Computed values

rhombohedral TlLuSe2 (R-3m), compare: elements by DFT (PBEsol) → PBEsol equilibrium volume 26.77 Å³ per atom, energy of formation ΔEf (GGA-PBEsol) -1.306 eV per atom
orthorhombic ordered PtSn0.5Si0.5 (Pmmn), compare: mixture by DFT (PBEsol) → PBEsol equilibrium volume 17.74 Å³ per atom, energy of formation ΔEf (GGA-PBEsol) -0.628 eV per atom
L12 ZrPt3 (Pm-3m), compare: structure by DFT (PBEsol) → PBEsol equilibrium volume 15.96 Å³ per atom, energy of formation ΔEf (GGA-PBEsol) -1.057 eV per atom; vs measured: volume 15.88 Å³/atom (diffraction); ZrPt3 (P63/mmc): formation enthalpy -552 kJ/mol, or -1.43 eV/atom (298 K)
YPdAs (P-62m), compare: mixture by DFT (PBEsol) → PBEsol equilibrium volume 18.67 Å³ per atom, energy of formation ΔEf (GGA-PBEsol) -1.241 eV per atom
Cs3SrBr5 (C2/c), compare: mixture by DFT (PBEsol) → PBEsol equilibrium volume 41.70 Å³ per atom, energy of formation ΔEf (GGA-PBEsol) -1.918 eV per atom
WMoTe4 (Pmma), compare: mixture by DFT (PBEsol) → PBEsol equilibrium volume 24.77 Å³ per atom, energy of formation ΔEf (GGA-PBEsol) -0.189 eV per atom
orthorhombic LaYGe3 (C2221), compare: mixture by DFT (PBEsol) → PBEsol equilibrium volume 23.49 Å³ per atom, energy of formation ΔEf (GGA-PBEsol) -0.796 eV per atom
trigonal Pb2Fe(CN)6 (P-3), compare: mixture by DFT (PBEsol) → PBEsol equilibrium volume 16.50 Å³ per atom, energy of formation ΔEf (GGA-PBEsol) 0.223 eV per atom